DFT-PBE predicts that rhombohedral TaLiO3 (R-3c) has a calculated energy band gap of 3.4 eV. Measurements on TaLiO3 (R3c) find a band gap of 4.64 eV (optical absorption edge).

DFT-PBEsol predicts that W2Re (Fmmm) has a formation energy from the elements of 0.1 eV per atom.

DFT-PBEsol predicts that orthorhombic VTaN2 (Imm2) has a DOS near EF (about ±0.4 eV) of 0.147 states/eV per atom.

DFT-PBEsol gives trigonal Cu2Ni2PtCo (P3m1) ((2+2) SL) a magnetization M of 0.5 μ_B/atom.

HSE03 predicts that an ultrathin sheet of MoS2 (two monolayers stacked with a 180° twist, sulfur above molybdenum) has a calculated energy band gap of 1.6 eV.

DFT-PBEsol predicts that monoclinic Ta2PSbS2 (Cm) (remark: doubtful: it includes the strain energy of another functional's geometry) has a formation energy from the elements of -0.7 eV per atom.

revTPSS predicts that NaSbSe2 (Pmmn) (remark: doubtful: the gap is so narrow that the bands may be inverted) has an electron band mass of 0.06 m_0.

HSE06@PBE predicts that an ultrathin sheet of MoTe2 (two monolayers stacked with a 180° twist, tellurium above molybdenum) has an E_vac − E_CBM of 3.5 eV.

rev-vdW-DF2 gives an ultrathin sheet of TaSSe (two monolayers in the same orientation, selenium above tantalum) a DOS near EF (about ±0.2 eV) of 0.783 states/eV per atom and an adhesion energy between the two layers of 0.413 J/m^2.

DFT-PBEsol predicts that Ag2Li4BiSb (P4/nmm) (2 + 2 superlattice) (remark: doubtful: the cells may differ in a second way, such as a distortion that only some of them made, so their differences needn't come from the stated change) has a formation energy from the elements of -0.4 eV per atom.

MACE-MPA-0 (machine-learned potential) predicts that monoclinic V2NbHfTa2C4 (Pc) ((2+2) SL) has a formation energy from the elements of -0.5 eV per atom.

r2SCAN0+D4 predicts that cubic LaAlO3 has a calculated energy band gap of 6.0 eV. In the lab, LaAlO3 (perovskite) shows a band gap of 5.6 eV (d-state bandgap).

PBE+D3(BJ) predicts that an ultrathin sheet of WS2 (bilayer, one layer rotated by 180°, S directly above S) has an adhesion energy between the two layers of 0.366 J/m^2.

DFT-PBEsol predicts that Sr6SnGeO2 (Pmma) (2 + 2 superlattice) has a B0 of 50 GPa.

DFT-PBEsol gives orthorhombic NiFe2B3 (Cmcm) (remark: doubtful: the average over energy may be far from the value at the Fermi level itself, and can even change the other way) a DOS near EF (about ±0.4 eV) of 0.574 states/eV per atom and a spin polarization near the Fermi level of -23.62 %.

HSE06@PBE gives cubic Zn3LiNaTe4 (P-43m) ((1+1) SL) a calculated energy band gap of 2.0 eV.

HSE06@PBE gives Cd3ZnTeSSe2 (Pm) (2 + 2 superlattice) (remark: doubtful: the cells may differ in a second way, such as a distortion that only some of them made, so their differences needn't come from the stated change) a calculated energy band gap of 1.3 eV.

DFT-PBEsol gives tetragonal Hf2SiGeO8 (I-4) an electron band mass of 1.20 m_0.

PBE+D3(BJ) predicts that hexagonal MoNbS4 (P-6m2) has a volume of 18 A^3/atom.

DFT-PBEsol predicts that tetragonal Ti2SrBaO6 (P4/mmm) ((1+1) SL) (remark: doubtful) has a directional harmonic mean hole mass ⟨1/mh*⟩⁻¹ of 1.134 m_0.

DFT-PBE gives monoclinic GaAlIn2P2As2 (Pm) ((1+1) SL) a directional harmonic mean hole mass ⟨1/mh*⟩⁻¹ of 0.084 m_0.

PBE+D3(BJ) gives hexagonal MoWS4 (P-6m2) a highest Gamma-point phonon wavenumber of the calculated cell of 467.1 cm⁻¹.

r2SCAN+rVV10 predicts that YTaSiGe (Pc) (2 + 2 superlattice) (remark: doubtful: it includes the strain energy of another functional's geometry) has a formation energy from the elements of -0.5 eV per atom.

DFT-r2SCAN predicts that Ba2ZrTiO6 (P4/mmm) (2 + 2 superlattice) has a ρ of 6.112 g/cm³, an average nearest-neighbor distance ⟨dNN⟩ of 2.191 Å, a lattice parameter along the a axis of 4.118 Å, a c of 16.34 Å, a mean nearest-neighbour (NN) distance of titanium for a coordination number of 6 of 2.022 Å and a mean nearest-neighbour (NN) distance of zirconium for a coordination number of 6 of 2.084 Å.